Fe2CoGe in P4/mmm, +1% biaxial strain in the (100) plane
functional: HISS
electronic density of states near the Fermi level (within about 0.2 eV): 0.279 states/eV per atom
near-EF spin polarization: -16.98 %
maximum site-projected spin moment: 3.295 Bohr magnetons
strain energy: -1.726 meV per atom
average in-plane normal stress (+ tensile, − compressive): 1.140 GPa

orthorhombic Mg-Cu-Al compound MgCuAl in Imma, No. 74
functional: DFT-PBEsol
bulk elastic modulus: 89 GPa

BaMgSi in P4/nmm
functional: MACE-MPA-0 (machine-learned potential)
formation energy: -0.4 eV/atom

orthorhombic Nd-Rh-In compound NdRhIn2 in Cmcm, No. 63
functional: SevenNet-l3i5 (machine-learned potential)
formation energy: -0.6 eV/atom

triclinic potassium tin selenide (K2SnSe3) in P-1, No. 2, -0.5% biaxial strain in the (001) plane
functional: DFT-r2SCAN
distance from selenium to the furthest atom in its first coordination sphere: 2.623 angstrom
ε⊥ (normal to the (001) plane): 0.443 %

monoclinic SSbTe in C2/m, No. 12
functional: PET-OMAD-S (machine-learned potential)
remark: doubtful: it relaxed to a cell whose proportions differ from the given one's by over 8%
atomic volume: 27 Å³/atom

monoclinic Ba3CdPd3Si2Zn3 in Cm, No. 8
functional: DFT-r2SCAN
lowest optical-branch frequency at the BZ center (negative for an imaginary mode): 41.32 1/cm

tetragonal Ca-Pd-Al compound CaPdAl6 in P4/mmm, No. 123
functional: DFT-HSE06
electronic density of states near the Fermi level (within about 0.2 eV): 0.257 states/eV per atom

trigonal Al2In4N3Sb3 in P3m1, No. 156
functional: DFT-r2SCAN
density ρ: 5.657 g/cc
average nearest-neighbor distance ⟨dNN⟩: 2.286 angstrom
lattice parameter a: 3.931 angstrom
c-axis length: 20.20 angstrom
mean N-site bond distance (CN = 4): 2.264 angstrom

cubic Ta-In compound Ta3In in Pm-3n, No. 223, at 6 GPa
functional: DFT-HSE06
remark: without LO-TO splitting
highest optical phonon frequency at Γ: 226 1/cm

trigonal La2SSe3Tl2 in P3m1, No. 156
functional: PET-OMAD-S (machine-learned potential)
remark: without LO-TO splitting
highest optical phonon frequency at Γ: 196 1/cm

trigonal strontium cadmium phosphide (SrCd2P2) in P-3m1, No. 164
functional: DFT-PBEsol
computed bandgap energy: 0.8 eV
observed: band gap = 1.29 eV (a direct gap, at 298 K, by photoluminescence, on a powder)

Na2BrCl in P4/mmm
functional: DFT-HSE06
remark: doubtful: it includes the strain energy of another functional's geometry
ΔH_mix relative to NaBr (Fm-3m) and NaCl (Fm-3m): 11.27 meV per atom

tetragonal barium manganese germanide (BaMnGe) in P4/nmm, No. 129
functional: DFT-r2SCAN
remark: doubtful: this method may have relaxed the cell to another structure than the given one
c-axis length: 10.07 angstrom
density ρ: 4.567 g/cc
observed: c = 7.893 Å (powder, neutron diffraction at low temperature)

monoclinic potassium hafnium bromide (K2HfBr6) in C2/m, No. 12, on the lattice of Tl2HfBr6
functional: GAM
computed minimum vertical band gap: 3.199 eV

NaScH4 in Cmcm
functional: DFT-r2SCAN
remark: without LO-TO splitting
highest optical phonon frequency at Γ: 1480 1/cm

trigonal silver indium scandium oxide (Ag2InScO4) in P-3m1, No. 164
functional: HSE06+BSE
index of refraction n at a wavelength of 589 nm accounting for electron-hole attraction: 2.459

CuMg2AlS4 in I-42m
functional: DFT-r2SCAN
electron effective mass: 0.25 m_0

cubic sodium potassium telluride (NaKTe) in F-43m, No. 216
functional: DFT-PBEsol
computed bandgap energy: 2.0 eV

rhombohedral V-W compound V4W in R-3m, No. 166
functional: DFT-PBEsol
lowest optical-branch frequency at the BZ center (negative for an imaginary mode): 185.5 1/cm
basal-plane resistivity due to electron-phonon scattering at room temperature: 18.10 μΩ·cm
ρph(300 K) along c: 19.79 μΩ·cm
EPC constant λ: 0.814
electronic mean free path at room temperature: 2.896 nm

cubic perovskite CsMgCl3 in Pm-3m, at 4 GPa
functional: PET-MAD-S 1.6 (machine-learned potential)
atomic volume: 24 Å³/atom

rhombohedral In4N4SZn in R3m, No. 160, -2% biaxial strain in the (0001) plane
functional: DFT-r2SCAN
lowest optical-branch frequency at the BZ center (negative for an imaginary mode): 41.26 1/cm

trigonal H6KNaRbRh in P3m1, No. 156
functional: MACE-MPA-0 (machine-learned potential)
polycrystalline shear wave velocity: 1.833 km s⁻¹
Debye temperature ΘD from the average sound velocity: 236.5 K

tetragonal Zr-Cu-Hg compound Zr2CuHg in P4/mmm, No. 123
functional: DFT-HSE06
Debye temperature ΘD from the average sound velocity: 227.5 K

RbSe in P-6m2
functional: SCAN
computed bandgap energy: 1.1 eV

hexagonal rubidium cesium scandium sulfide (RbCsSc2S4) in P-6m2, No. 187
functional: DFT-r2SCAN
electron effective mass: 0.64 m_0

tetragonal AgCl2Cs2F4Tl in I4/mmm, No. 139
functional: DFT-PBEsol
formation energy: -1.8 eV/atom

HfTiTa6Si4 in Amm2
functional: PET-OMat-S (machine-learned potential)
G_VRH: 105.4 GPa
E_VRH: 266.8 GPa
max. Γ phonon freq. (computed cell): 411.3 1/cm
ΔH_mix relative to HfTa3Si2 (Fmm2) and TiTa3Si2 (Fmm2): -0.121 meV per atom
ν (Hill average): 0.266
longitudinal wave speed cL in a polycrystal: 5.239 km s⁻¹

rhombohedral CNTiV in R3m, No. 160, at 5 GPa
functional: DFT-r2SCAN
atomic volume: 9 Å³/atom

rhombohedral Au3KNa2PSb in R3m, No. 160, +1.6% biaxial strain in the (0001) plane
functional: DFT-PBEsol
lowest optical-branch frequency at the BZ center (negative for an imaginary mode): 38.02 1/cm

orthorhombic Ca2GeO6Si in Pmc21, No. 26
functional: evGW@r2SCAN
computed minimum vertical band gap: 7.321 eV

tetragonal beryllium cadmium mercury telluride (BeCdHg2Te4) in I-4, No. 82
functional: DFT-PBEsol
computed bandgap energy: 0.4 eV